Simulation summary

Calculations on Zn2Al2S5 (P-3m1) with HSE yield a calculated band gap of 1.3 eV. Calculations on alpha-potassium bifluoride (under uniaxial strain of -1.5% in the [110] direction) with LDA yield a volume of 12 Å³ per atom. Experimentally, unstrained KHF2 (I4/mcm) has a volume of 13.68 Å³/atom (diffraction). Calculations on In3Sb (Pmm2) with GGA-PBE yield a volume of 28 Å³ per atom. With GGA-PBE, we obtain for Mg4Cd3O7 (R-3m) (using the Mg4Zn3O7 cell parameters) a mean distance to the nearest neighbour of 2.128 Å and a mean distance from the Cd site to its 6 nearest neighbours of 2.248 Å. Calculations on NaGa4 (I4/mmm) with AM05 (remark: without LO-TO splitting) yield a top optical phonon of 257 cm⁻¹. With r²SCAN, we obtain for MnP-type iridium monosilicide (at p = 2.5 GPa) a longest distance from Si to its first shell of neighbours of 2.694 Å and a change in volume of -1.094 %. Calculations on GaBP2 (P3m1) (-0.8% biaxial strain in the (0001) plane) with HSE06@PBE yield a calculated band gap of 0.9 eV. Calculations on MnFe3PdNi3 (P4mm) (under uniaxial strain of -1% in the [110] direction) with GGA-PBE yield a density of states within about 0.2 eV of the Fermi level of 0.752 states/eV per atom, a spin polarisation near the Fermi level of -51.35 %, a largest spin moment on one atom of 3.462 μB, an energy relative to the unstrained cell of 0.484 meV/atom and a uniaxial stress, positive in tension of -1.174 GPa. Calculations on YLuAl2O6 (P-3m1) ((0001) in-plane biaxial strain of -3.6%, no out-of-plane cell relaxation) with GGA-PBEsol yield a calculated band gap of 4.1 eV. Calculations on LiFeS2O8 (C2/m) ((100) in-plane biaxial strain of +1.5%, no out-of-plane cell relaxation) with GGA-PBEsol yield a net moment of 0.4 μB per atom. Calculations on Ni3Cd3AlAs (Pmm2) with GGA-PBEsol yield a volume of 15 Å³ per atom. With HSE06@PBE, we obtain for wurtzite cadmium sulfide a calculated band gap of 2.1 eV. When it is measured, the band gap is 2.4 eV (greenockite). With RPBE, we obtain for FePO3 (R3m) a largest spin moment on one atom of 3.784 μB. Calculations on NbW2MoO8 (Cmmm) with r²SCAN (remark: doubtful: it includes the strain energy of another functional's geometry) yield an energy of formation of -2.2 eV per atom. Calculations on gamma-TiAl (P4/mmm) (on the lattice of TiGa) with LDA yield a calculated band gap of 0.0 eV. Experimentally, unstrained TiAl (phase not stated) has a band gap of 0 eV (metallic, no gap). Calculations on CrO3 (Ama2) with optB88-vdW yield a calculated smallest direct gap of 1.976 eV. In the lab, it shows an optical gap of 2.0 eV. Calculations on Y2O3 (R-3c) (on the lattice of In2O3) with HSE yield a calculated band gap of 6.4 eV. Experiment gives unstrained Y2O3 (Ia-3) a band gap of 5.6 eV (approximate). Calculations on VCr3Si4 (R3) (+0.8% biaxial strain in the (0001) plane) with PET-OMat-S (machine-learned potential) yield a volume of 13 Å³ per atom. Calculations on SnSi3CGe3 (Cm) (under uniaxial strain of +1.2% in the [001] direction) with GGA-PBE yield an energy relative to the unstrained cell of 1.327 meV/atom and a uniaxial stress, positive in tension of 1.761 GPa. Calculations on RbAu5 (P6/mmm) with LDA yield a volume of 21 Å³ per atom. Measurements on it find a volume of 21.30 Å³/atom (diffraction). With PET-MAD-S 1.6 (machine-learned potential), we obtain for Na2Nb3S6 (R32) (-1% uniaxial strain along [0001]) a volume of 19 Å³ per atom. With MACE-MPA-0 (machine-learned potential), we obtain for CaPbHf2O6 (Pmm2) a volume of 14 Å³ per atom. With GGA-PBE, we obtain for BaSrMn2O6 (P-6m2) (spins antiparallel between neighbouring (0001) planes) (remark: doubtful: it includes the strain energy of another functional's geometry) an energy relative to the ferromagnetic start of -187.0 meV per Mn atom. With GGA-PBEsol, we obtain for C15 YIr2 (Fd-3m) a volume of 18 Å³ per atom. Experimentally, it has a volume of 17.75 Å³/atom (diffraction). With GGA-PBE, we obtain for LaFe9Ge4 (I4/mcm) a net moment of 1.2 μB per atom. Calculations on a 2D sheet of silicon phosphide (using the GeP cell parameters) with LAK yield an ionization potential of 6.1 eV. With r²SCAN, we obtain for Pb3ZrTi2O9 (Cm) a volume of 13 Å³ per atom. Calculations on Ba2ZrTiO6 (P4/mmm) (-0.5% biaxial strain in the (100) plane) with PET-MAD-S 1.6 (machine-learned potential) yield a volume of 14 Å³ per atom. Calculations on TiWC (P3m1) ((10-10) biaxial strain, ε = -1%) with SevenNet-0 (machine-learned potential) yield an energy relative to the unstrained cell of 3.303 meV/atom and a mean in-plane stress, positive in tension of -4.092 GPa. Calculations on AlCu (P-1) (-2% uniaxial strain along [001]) with r²SCAN+D4 yield a density of states within about 0.2 eV of the Fermi level of 0.198 states/eV per atom. Calculations on a 2D sheet of germanium disulfide (ε_biax = -0.8% in plane) with GGA-PBE yield an ionization potential of 5.6 eV. Calculations on actinium nitride (P6_3mc) ((0001) biaxial strain, ε = -0.75%) with TPSS yield an energy relative to the unstrained cell of 0.601 meV/atom and a mean in-plane stress, positive in tension of -0.525 GPa.